## BO (boron monoxide) (space group Pnnm)
r2SCAN results
formation energy: -1.94 eV per atom

## Mg6B2N (space group P-6m2)
PBEsol results
formation energy: -0.20 eV per atom

## CaNi4O8 (space group R-3m)
r²SCAN+U results
formation energy: -1.27 eV per atom

## Ti4NbN3 (space group P63/mmc)
r2SCAN results
formation energy: -1.48 eV per atom

## NiV(PO4)2 (space group P21/m)
r²SCAN+U results
formation energy: -2.27 eV per atom

## Ca2NbO4 (space group Pbam)
r2SCAN results
formation energy: -3.08 eV per atom

## CdZn2InO4 (space group I-42m)
r2SCAN results
formation energy: -1.41 eV per atom

## LuMgScHfO6 (space group P21)
r2SCAN results
formation energy: -3.59 eV per atom

## ordered Hf1.5Ti2.5N5 (space group C2/m)
r2SCAN results
formation energy: -1.81 eV per atom

## perovskite SrHfS3 (space group Pnma)
r²SCAN+rVV10 results
formation energy: -2.11 eV per atom

## Hf3SiO8 (space group P-43m)
r2SCAN results
formation energy: -3.56 eV per atom

## Na2W2O7 (sodium ditungstate) (space group C2)
r²SCANh results
formation energy: -2.28 eV per atom
experiment: Na2W2O7 (Cmce): formation enthalpy = -2401 kJ/mol

## MgWC2 (space group P63/mmc), without spin polarization
HSE06 results
formation energy: 0.34 eV per atom

## Ba2BiAlSe5 (space group Pnma)
r2SCAN results
formation energy: -1.55 eV per atom

## CdIn5O8 (space group F-43m)
r²SCAN+rVV10 results
formation energy: -1.74 eV per atom

## rock-salt strontium telluride (space group Fm-3m)
r²SCANh results
formation energy: -2.09 eV per atom

## MgSc2ZrN4 (space group P4/mmm)
r2SCAN results
formation energy: -1.83 eV per atom

## YBe2VN4 (space group I-42m)
r2SCAN results
formation energy: -1.18 eV per atom

## GeTe (space group Cmc21)
r²SCAN+D4 results
formation energy: -0.02 eV per atom
experiment: GeTe (R3m): formation enthalpy = -49.5 kJ/mol (powder, 298 K)

## LiSr3CeMgCd4As7 (space group R3m)
PBEsol results
formation energy: -0.78 eV per atom

## CaAgVO4 (space group Pnma)
r2SCAN results
formation energy: -2.41 eV per atom

## Ti4SiN3 (space group R-3m)
r2SCAN results
formation energy: -1.62 eV per atom

## NaCuO2 (sodium cuprate(III)) (space group Pnma)
r²SCAN+U results
formation energy: -1.13 eV per atom

## CdAs4 (space group P41212)
r²SCAN+rVV10 results
formation energy: -0.08 eV per atom

## ScZn3 (space group Pm-3m)
r2SCAN results
formation energy: -0.26 eV per atom

## K10Zn4Ge4Se3S14 (space group R3m)
HSE06 results
formation energy: -1.05 eV per atom

## K3LiTe (space group P-6m2)
r2SCAN results
formation energy: -0.70 eV per atom

## TaAlSi (space group Cmcm)
r²SCAN+D4 results
formation energy: -0.37 eV per atom

## Ag3Sc7O12 (space group P-31m)
r²SCAN+rVV10 results
formation energy: -3.07 eV per atom

## HgSn2Se3 (space group C2/c)
r²SCAN+rVV10 results
formation energy: -0.37 eV per atom

## PbGe4Te5 (space group R3m)
r²SCAN+rVV10 results
formation energy: -0.11 eV per atom

## Sr3SnSe2S2 (space group P4mm)
r²SCAN+rVV10 results
formation energy: -1.94 eV per atom